{"compound": "B₂CSe", "space_group": "I4̄2d", "method": "DFT-r2SCAN", "E_form [eV per atom]": 0.02}
{"compound": "Mo₄AuGeC₂", "space_group": "P6̄m2", "method": "RPA@r²SCAN", "E_form [eV per atom]": -0.02}
{"compound": "Cd₂SeTe", "space_group": "Pmmn", "method": "OFR2", "E_form [eV per atom]": -0.45}
{"compound": "YFe₂C₂", "space_group": "I4/mmm", "method": "RPA@r²SCAN", "remark": "doubtful: it includes the strain energy of another functional's geometry", "E_form [eV per atom]": -0.18}
{"compound": "Ba2CrNbO6", "space_group": "Fm-3m", "method": "WC", "remark": "not the ground state", "E_form [eV per atom]": -2.81}
{"compound": "Hf₂Mo₂C₃", "space_group": "R3̄m", "method": "DFT-HSE06", "remark": "doubtful: it includes the strain energy of another functional's geometry", "E_form [eV per atom]": -0.26}
{"compound": "Ti₂MnFeCu₂Al₂", "space_group": "P4̄m2", "method": "DFT-PBEsol", "E_form [eV per atom]": -0.28}
{"compound": "Zr₂CoNiBi₂", "space_group": "P4̄m2", "method": "MACE-MPA-0 (machine-learned potential)", "E_form [eV per atom]": -0.39}
{"compound": "YPdCd", "space_group": "P6̄2m", "method": "PET-MAD-S 1.6 (machine-learned potential)", "E_form [eV per atom]": -0.75}
{"compound": "Si₆H₁₈F₂N₂Pd", "space_group": "C2/m", "method": "rVV10", "E_form [eV per atom]": -0.24}
{"compound": "La2CdZnSb2O2", "space_group": "P-4m2", "method": "DFT-PBEsol", "E_form [eV per atom]": -1.77}
{"compound": "Gd4NiIn6Ga6", "space_group": "Im-3m", "method": "PBE+U", "E_form [eV per atom]": -0.43}
{"compound": "Mo₂Ni₇", "space_group": "C2/m", "method": "BLYP", "remark": "doubtful: it includes the strain energy of another functional's geometry", "E_form [eV per atom]": 0.02}
{"compound": "ZnSnBi₂", "space_group": "Fm3̄m", "method": "DFT-PBEsol", "E_form [eV per atom]": 0.16}
{"compound": "BaS₆", "space_group": "C2/c", "method": "vdW-DF2", "remark": "doubtful: it includes the strain energy of another functional's geometry", "E_form [eV per atom]": -0.76}
{"compound": "W₂Nb₂C₃", "space_group": "C2/m", "method": "SCAN", "remark": "doubtful: it includes the strain energy of another functional's geometry", "E_form [eV per atom]": -0.21}
{"compound": "beta-Mo₂N", "experimental value": "formation enthalpy -81.89 kJ/mol (powder, 298 K, combustion calorimetry)", "method": "DFT-PBEsol", "E_form [eV per atom]": -0.42}
{"compound": "LaMnTiPb₂", "space_group": "I4̄m2", "method": "DFT-PBEsol", "remark": "not the ground state; doubtful", "E_form [eV per atom]": -0.08}
{"compound": "Ca₄SeTe₃", "space_group": "Cmmm", "method": "DFT-PBEsol", "E_form [eV per atom]": -1.73}
{"compound": "CsRb₂CoO₄", "space_group": "I4̄m2", "method": "SCAN+rVV10", "remark": "doubtful: it includes the strain energy of another functional's geometry", "E_form [eV per atom]": -1.40}
{"compound": "GeO", "space_group": "Pmma", "experimental value": "GeO (phase not stated): formation enthalpy -261.9 kJ/mol (298.15 K, brown form)", "method": "r²SCAN+rVV10", "E_form [eV per atom]": -1.05}
{"compound": "MoIrRh3Ni3", "space_group": "P-4m2", "method": "DFT-r2SCAN", "E_form [eV per atom]": 0.01}
{"compound": "AuMnS₂", "space_group": "C2/c", "method": "DFT-PBEsol", "E_form [eV per atom]": -0.40}
{"compound": "Ir₂Pd₂CoNi₃Si₄", "space_group": "Amm2", "method": "BEEF-vdW", "remark": "doubtful: it includes the strain energy of another functional's geometry", "E_form [eV per atom]": -0.53}
{"compound": "kotulskite (PdTe)", "experimental value": "formation enthalpy -9 kcal/mol (298 K)", "method": "MS2", "E_form [eV per atom]": -0.41}
{"compound": "MgGeTe2", "space_group": "P4/mmm", "method": "r²SCAN+rVV10", "E_form [eV per atom]": -0.51}
{"compound": "Sn3Ge4Si3", "space_group": "Imm2", "method": "DFT-HSE06", "E_form [eV per atom]": 0.10}
{"compound": "TiMoCN", "space_group": "R3m", "method": "WC", "remark": "doubtful: it includes the strain energy of another functional's geometry", "E_form [eV per atom]": -0.99}
{"compound": "Cu₂Ga₂SeTe₃", "space_group": "Amm2", "method": "DFT-r2SCAN", "E_form [eV per atom]": -0.33}
{"compound": "In₃TiSn₂O₆", "space_group": "C2/c", "method": "MACE-MPA-0 (machine-learned potential)", "E_form [eV per atom]": -1.47}
{"compound": "Zr₄ZnC₂Bi", "space_group": "P6̄m2", "method": "SOGGA", "remark": "doubtful: it includes the strain energy of another functional's geometry", "E_form [eV per atom]": -0.64}
{"compound": "Ti6Sc2N", "space_group": "P-3m1", "method": "DFT-r2SCAN", "E_form [eV per atom]": -0.42}